{"formula": "ordered BaGe0.5Si0.5", "sg": "No. 38", "xc": "AM05", "mean density of states in a window of roughly ±0.2 eV centred on E_F [states/eV per atom]": 0.328}
{"formula": "Rb2OsBr6(111) surface", "sg": "No. 225", "case": "film thickness 17.9 Å", "xc": "PBEsol", "magnetic moment [μB/atom]": 0.2}
{"formula": "beta-SbO2(001) surface", "case": "film thickness 9.1 Å", "xc": "LDA", "work function Φ [eV]": 5.7}
{"formula": "GaVC2", "sg": "P63mc", "xc": "PBEsol", "remark": "doubtful", "harmonic average of the effective mass of holes over crystal directions [m0]": 0.727}
{"formula": "Ge2SeTe", "sg": "Cm", "xc": "HSE06", "theoretical E_gap [eV]": 0.8}
{"formula": "Li3PSe4", "sg": "I-42m", "xc": "RPBE+D3", "orientationally averaged electronic relative permittivity ε_r,∞": 4.965, "isotropically averaged refractive index n(λ → ∞)": 2.228}
{"formula": "PdTiMoS6", "sg": "No. 8", "case": "sulfur-site selenium (site 4 of 6), substitution level 1/18", "xc": "PBE+D3(BJ)", "substitution energy [eV]": 0.3}
{"formula": "HPbOBr", "sg": "Pnma", "case": "(100) surface, 3.6 Å film", "xc": "LAK", "remark": "doubtful: it includes the strain energy of another functional's geometry", "surface energy [J m⁻²]": 0.4}
{"formula": "HfCl4", "sg": "P2/c", "measured": "a = 6.327, b = 7.377, c = 6.2 Å (diffraction, on the paper's own axes), density 3.9 g/cm³", "xc": "PBE+D3(BJ)", "a-axis length [angstrom]": 6.308, "lattice parameter b [angstrom]": 7.387, "c [angstrom]": 6.175, "ρ_calc [g/cm^3]": 3.899, "mean nearest-neighbour (NN) spacing [angstrom]": 2.376, "β (conventional cell) [deg]": 108.6}
{"formula": "Cu3Au-type Pd3Sn(111) surface", "case": "film thickness 13.8 Å", "xc": "LDA", "work function Φ [eV]": 5.2}
{"formula": "Ni2Cu3", "sg": "No. 166", "case": "nickel-site platinum, x_Pt = 7.14%", "xc": "PBEsol", "mean density of states in a window of roughly ±0.4 eV centred on E_F [states/eV per atom]": 0.847}
{"formula": "K2SbNbO6", "sg": "No. 225", "xc": "SevenNet-0 (machine-learned potential)", "mean atomic volume [Å3/atom]": 13}
{"formula": "PdPtSTe", "sg": "No. 160", "case": "2D slab, 3L", "xc": "r2SCAN+D3(BJ)", "energy of cleavage [J m⁻²]": 0.8}
{"formula": "Y2Sc3N5(110) surface", "sg": "No. 139", "case": "film thickness 4.7 Å", "xc": "r2SCAN", "CBM depth below vacuum [eV]": 2.2}
{"formula": "GaAl2F9", "sg": "No. 65", "xc": "r2SCAN", "a-axis length [angstrom]": 5.163, "lattice parameter b [angstrom]": 15.50}
{"formula": "Co2Ni2AsP3", "sg": "Pmm2", "xc": "LAK", "mean density of states in a window of roughly ±0.4 eV centred on E_F [states/eV per atom]": 0.512}
{"formula": "Sc2O2S", "sg": "No. 194", "case": "neutral vacancy on the scandium sublattice, cell size N_atoms = 30", "xc": "rSCAN", "remark": "doubtful", "total magnetization of the cell [μB]": 0.941}
{"formula": "TiSi(100) surface", "sg": "No. 65", "case": "film thickness 14.5 Å", "xc": "PW91", "work function Φ [eV]": 3.8}
{"formula": "NbMoSe4", "sg": "No. 187", "case": "selenium-site sulfur (next to 3 Nb), substitution level 1/16", "xc": "rev-vdW-DF2", "substitution energy [eV]": -0.6}
{"formula": "Co2PtCu", "sg": "No. 47", "xc": "PET-OMat-S (machine-learned potential)", "ΔE_f [eV atom⁻¹]": 0.0}
{"formula": "W", "case": "(001) film, about 14 Å thick", "xc": "LDA", "theoretical E_gap [eV]": 0.0}
{"formula": "GaAl7N8", "sg": "Pm", "case": "neutral N vacancy (site 3 of 8), 32-atom cell, from the pure elements", "xc": "PET-OMat-S (machine-learned potential)", "E_form [eV]": 4.6}
{"formula": "beta-MoSi2", "sg": "P6222", "case": "(0001) surface, 10.9 Å film", "xc": "PBEsol", "mean nearest-neighbour (NN) spacing [angstrom]": 2.494, "height difference between the highest and lowest nuclei in the film [angstrom]": 8.829, "shortest interatomic distance d_min [angstrom]": 2.438}
{"formula": "Sc2GaN3(10-10) surface", "sg": "No. 164", "case": "film thickness 8.2 Å", "xc": "revTPSS", "remark": "doubtful: it includes the strain energy of another functional's geometry", "surface energy [J m⁻²]": 2.9}